First-principles data

crystal; space group; functional; V/N [Å3/atom]; measured
InTaO₄ (indium tantalate); Cmmm; GGA-PBEsol; 12.3; InTaO4 (P2/c): volume = 11.98 Å³/atom (diffraction)
GaInZnTe₄; I-4; PET-OMAD-S (machine-learned potential); 31.0; -